DFT results

TiVWMn (F-43m), (110) surface, 4.2 Å film; HSE06 hybrid DFT; mean density of states in a window of roughly ±0.2 eV centred on E_F: 0.768 states/eV per atom
Ti5Ge2Bi (Fmmm), Zn substituting for Ge, 1 in 8; r2SCAN meta-GGA; lattice parameter a: 9.589 Å; lattice parameter b: 9.598 Å; unit-cell edge length c: 12.05 Å; average bond length at the dopant site (9 nearest neighbors): 2.668 Å; per-atom volume change ΔV/V_0: -0.031 %
BiSn2Cu3 (#194), Ge atom occupying a Sn lattice site (Ge_{Sn}), 1 in 12; PET-MAD-S 1.6 (machine-learned potential); substitution energy: 0.42 eV
Mo5Pt4 (I4/mmm), neutral Pt vacancy, 27-atom cell; r2SCAN meta-GGA; average outward breathing displacement of the defect's nearest neighbours: -0.014 Å; maximum host-atom displacement: 0.104 Å
ScPSe (#129), As atom occupying a P lattice site (As_{P}), 12.5% As; DFT (PBEsol); lattice parameter a: 3.587 Å; unit-cell edge length c: 8.211 Å; per-atom volume change ΔV/V_0: 1.097 %
Al2GeSiO7 (Cc), neutral Ge-on-Si antisite, 44-atom cell, from the pure elements; MACE-MPA-0 (machine-learned potential) (remark: doubtful: the cell isn't fully relaxed); defect formation enthalpy ΔH_f: 3.44 eV
scheelite VLuO4; SevenNet-0 (machine-learned potential); atomic volume: 11.6 Å3/atom; vs experimental value: VLuO4 (I41/amd): volume 12.80 Å³/atom (298 K, diffraction)
ordered Sn0.5Si1.5GeC (#156); MACE-MPA-0 (machine-learned potential); bulk modulus B: 95 GPa
NbTa10, film, in (001) orientation,, about 7 Å thick ({510} on the underlying cubic axes), with Ti for the outermost Ta; HSE06 hybrid DFT; computed band gap E_g: 0.00 eV
FeInB2O6 (#148); TM (remark: not the ground state); largest on-site spin moment: 1.037 μB
SiC (#5); DFT (PBEsol); mean density of states in a window of roughly ±0.4 eV centred on E_F: 0.212 states/eV per atom
BiRhSr (010) surface (#11), 4.5 Å film; HSEsol; work function Φ: 3.29 eV
ordered Sr2NBr0.5I0.5 (#166), P atom occupying a N lattice site (P_{N}), 1 in 8; DFT (PBEsol); substitution energy: -0.26 eV
NiPtSb4 (#10); r2SCAN meta-GGA; lattice parameter a: 5.307 Å; lattice parameter b: 3.973 Å; unit-cell edge length c: 6.410 Å; D_calc: 9.101 g/cm3; average distance from each atom to its closest neighbor: 2.577 Å; cell angle beta (conventional cell): 90.57 deg
Ga5Co2Hf (100) surface (#139), 5.9 Å film; r2SCAN meta-GGA; mean density of states in a window of roughly ±0.2 eV centred on E_F: 0.450 states/eV per atom; largest on-site spin moment: 1.371 μB
PtNi8 (I4/mmm); MEAM (force field); atomic volume: 11.4 Å3/atom